Computed values

1. TiVO3 (space group R3c), (11-20)-plane biaxial strain: -2.4%, cell clamped out of plane: DFT-PBE net magnetization 0.30 μ_B/atom
2. Pt5S4 (space group P21/c): PET-OMAD-S (machine-learned potential) G_VRH 59.05 GPa, Hill Young's modulus E_H 158.2 GPa, isotropic Poisson ratio (VRH) 0.340, polycrystalline longitudinal sound velocity 4.431 km/s, S-wave velocity of the polycrystalline material 2.183 km/s, Debye temperature from elastic constants 287.0 K
3. SnSSe, sheet, +2.4% biaxial strain in its plane: DFT (r2SCAN) (remark: doubtful) conduction band minimum below the vacuum level 5.19 eV
4. PtSe2, 2D slab, uniaxially strained in-plane by +1%, normal to a shortest lattice vector, remaining dimensions unchanged: LAK conduction band minimum below the vacuum level 4.39 eV
5. Mn3AlC (space group Pm-3m), -2.4% [110] uniaxial strain: rSCAN DOS within ~0.2 eV of E_F 0.750 states/eV per atom, spin polarization ratio near the Fermi energy -13.88 %, max. atomic spin moment m_s 2.445 Bohr magnetons [expt.: unstrained Mn3AlC (perovskite type, Pm-3m): ordered moment = 1.25 μB (for Mn)]
6. WSeTe, 2D slab: DFT-PBE (remark: without LO-TO splitting) highest-frequency Γ mode without LO–TO splitting 273 cm⁻¹
7. W8SiCN6 (space group Fmm2): DFT-PBEsol distance from carbon to the furthest atom in its first coordination sphere 2.377 angstrom
8. Bi2Te2Se, 2D slab, under an in-plane biaxial strain of +1%: r2SCAN+D3(BJ) calculated smallest direct gap 1.418 eV
9. simple cubic Sn: DFT (LDA) V/N 27.5 Å³ per atom [expt.: Sn (I41/amd): volume = 27.06 Å³/atom (298 K, diffraction)]
10. PbI2, 2D slab: DFT-PBEsol orientationally averaged effective hole mass (harmonic average) 1.132 m0, average in-plane Young's modulus Y_2D 13.38 N/m
11. Pb2SnSe3 (space group P-3m1), in the Pb2SnS3 lattice: SevenNet-0 (machine-learned potential) bulk elastic modulus 71 GPa
12. ZnPbS2 (space group P4mm): DFT (r2SCAN) (remark: doubtful) DOS within ~0.2 eV of E_F 0.079 states/eV per atom
13. MgCd4Zn3O8 (space group Pm), [001] axis strained by +2.4%, remaining dimensions unchanged: DFT (LDA) CBM effective mass 0.09 m0
14. MoP (space group P6_3/mmc): DFT-PBEsol heat of formation -0.74 eV atom⁻¹
15. PbAl2SnO6 (space group I-42m): DFT (r2SCAN) CBM effective mass 0.68 m0
16. Sr2SnZrS2O4 (space group I4/m): WC calculated band gap E_g 2.75 eV
17. Al2AsSb (space group P-4m2): PBE+D3 min. optical phonon freq. at Γ (imag. as negative) 76.90 cm⁻¹
18. Cd2ZnCl6 (space group C2/m): DFT (LDA) V/N 21.7 Å³ per atom
19. SnGeS2Se2, sheet, +1% uniaxial strain along a shortest lattice vector: HSE06@PBE calculated smallest direct gap 1.105 eV
20. YGaAl4N6 (space group Cm): rev-vdW-DF2 (remark: doubtful) orientationally averaged effective hole mass (harmonic average) 3.152 m0
21. pyrite-type MgO2, +1% isotropic strain within the (110) plane: DFT-PBEsol V/N 9.6 Å³ per atom
22. NaCoSiO4 (space group Pnma): DFT (r2SCAN) calculated lowest unoccupied minus highest occupied band energy on the Brillouin-zone sampling grid (can exceed the band gap, 0 if smaller than 0.1 eV) 1.01 eV
23. cubic K3Sb (space group Fm-3m): DFT (LDA) min. optical phonon freq. at Γ (imag. as negative) 65.44 cm⁻¹
24. pseudobrookite Fe2TiO5: DFT-PBEsol net magnetization 0.00 μ_B/atom